Simulation summary

Crystal; Symmetry; System; Method; Remark; Result; lab value
MgSn2Br6; P-31m; -; DFT (LDA); -; lowest optical-branch frequency at the BZ center (negative for an imaginary mode) 24.27 1/cm; -
SrCaW2O8; I-4; -; SevenNet-l3i5 (machine-learned potential); -; V/N 14.5 Å^3/atom; -
TiWCS; P-6m2; Br_S (next to 6 W), 1 in 8; DFT-PBEsol; -; "cell parameter a 3.169 Å; c-axis lattice parameter 11.52 Å; mean distance between the dopant and its 6 nearest neighbours 2.752 Å; relative change in mean atomic volume 1.765 %"; -
Al5Ga3PAs7; Cm; -; DFT-PBE; -; electron band mass 0.08 m0; -
Mo3S4Se2; Cm; isolated sheet, 2 layers; DFT-r2SCAN; -; electron band mass 0.52 m0; -
NbMoSSe3; P3m1; neutral Mo_Se (site 3 of 3), 24-atom cell; rev-vdW-DF2; -; DOS within ~0.4 eV of EF 0.296 states/eV per atom; -
Re; Cmcm; -; PET-OMat-S (machine-learned potential); -; V/N 15.0 Å^3/atom; Re (P63/mmc): volume 14.71 Å³/atom (diffraction)
Zn5S3TeSe; P1; -; PBEsol+D3(BJ); doubtful: it includes the strain energy of another functional's geometry; energy of mixing ΔE_mix (reference states: Zn5S3Se2 and Zn5S3Te2, both in space group C2) 3.355 meV atom⁻¹; -
BiSbS3; C2/m; sheet, 2 layers; DFT (LDA); -; E_vac − E_CBM 5.54 eV; -
ZrTiO4; Pmma; (100) surface, 3.9 Å film; DFT-PBEsol; -; computed min. direct gap 3.150 eV; bulk ZrTiO4 (alloy, Pbcn): band gap 3.65 eV (diffuse reflectance at room temperature)
Ga3As2Sb; Imm2; (010) surface, 18.8 Å film; DFT-PBE; -; E_vac − E_CBM 4.21 eV; -
LaPtGa; P-62m; -; DFT-PBEsol; -; ΔEf -1.02 eV/atom; -
β-BiI; C2/m; S substituting for I (site 2 of 2), 1 in 12; rVV10; -; "computed widest band gap in the vicinity of the Fermi level 0.315 eV; computed energy of the lowest unoccupied state relative to the highest occupied state 0.000 eV"; BiI (C2/m): band gap 0.12 eV (at 316 K, by angle-resolved photoemission, on a single crystal)
1T-TaS2; -; isolated sheet, 1 layer; rev-vdW-DF2; -; DOS within ~0.2 eV of EF 0.520 states/eV per atom; -
CaYAsS; P4/mmm; (110) surface, 11.4 Å film; DFT-PBEsol; -; "average nearest-neighbor distance 2.816 Å; film thickness (nucleus to nucleus) 8.668 Å; minimum distance between any two atoms 2.759 Å"; -
In4B2AsP5; Cm; -; PET-OMAD-S (machine-learned potential); -; "Hill shear modulus 41.68 GPa; Hill Young's modulus EH 106.7 GPa; highest phonon frequency at q = 0 for the cell used in the calculation 704.4 1/cm; energy of mixing ΔE_mix (reference states: In2BAs3 and In2BP3, both in space group Imm2) -14.31 meV atom⁻¹"; -
Bi2Te3; R-3m; -; HSE06@PBE; -; computed VBM–CBM gap 0.54 eV; band gap 0.13 eV (298 K)
ZnSiSb2; R3m; (11-20) surface, 4.3 Å film; DFT-PBEsol; -; "average nearest-neighbor distance 2.517 Å; film thickness (nucleus to nucleus) 3.144 Å; minimum distance between any two atoms 2.490 Å"; -
Ti3Cu2Al; Pmmn; (010) surface, 4.2 Å film; DFT (LDA); -; DOS within ~0.2 eV of EF 1.210 states/eV per atom; -
alpha-Hf; -; (0001) surface, 12.6 Å film; DFT-PBE; -; DOS within ~0.2 eV of EF 1.142 states/eV per atom; -
AuCd; R-3m; -; DFT-PBE; -; DOS within ~0.4 eV of EF 0.303 states/eV per atom; -
In4GaP2As3; Cm; neutral H_i, 30-atom cell; WC; doubtful; "net spin magnetisation per cell 0.263 Bohr magnetons; largest on-site spin moment 0.070 Bohr magnetons"; -
Sr2TiSnO6; I4/m; (100) surface, 11.2 Å film; rev-vdW-DF2; doubtful: it includes the strain energy of another functional's geometry; γ_surf 1.29 J m⁻²; -
HfZr; P-6m2; (11-20) surface, 4.8 Å film; DFT-r2SCAN; doubtful: it includes the strain energy of another functional's geometry; γ_surf 1.84 J m⁻²; -
Si2CGe; P3m1; Sb_Si (3-fold site), 1 in 18; RPBE; -; DOS within ~0.4 eV of EF 0.153 states/eV per atom; -
InGaN2; R-3m; (11-20) surface, 4.7 Å film; PET-MAD-S 1.6 (machine-learned potential); -; γ_surf 1.90 J m⁻²; -
NaYbS2; R-3m; neutral H_i, 28-atom cell, from the pure elements; r2SCAN+rVV10; doubtful: it includes the strain energy of another functional's geometry; E_f 2.13 eV; -
BiSb3Te6; Cm; neutral Vac_Te (site 6 of 6), 30-atom cell, from the pure elements; DFT (LDA); -; E_f 1.83 eV; -
Ga2Al2N3P; P3m1; (11-20) surface, 8.3 Å film; DFT-PBE; -; E_vac − E_CBM 3.86 eV; -
zinc-blende GaN; F-43m; (110) surface, 6.4 Å film; DFT-PBE; -; computed VBM–CBM gap 1.65 eV; bulk GaN (zincblende, F-43m): band gap 3.3 eV (0 K)
Si4SnGe3; P21/m; -; DFT-PBEsol; -; ΔEf 0.06 eV/atom; -
GaSBr; Pmmn; neutral Ga vacancy, 24-atom cell; HSE06@PBE; -; "computed widest band gap in the vicinity of the Fermi level 1.050 eV; computed energy of the lowest unoccupied state relative to the highest occupied state 0.756 eV; net spin magnetisation per cell 0.994 Bohr magnetons; largest on-site spin moment 0.178 Bohr magnetons"; -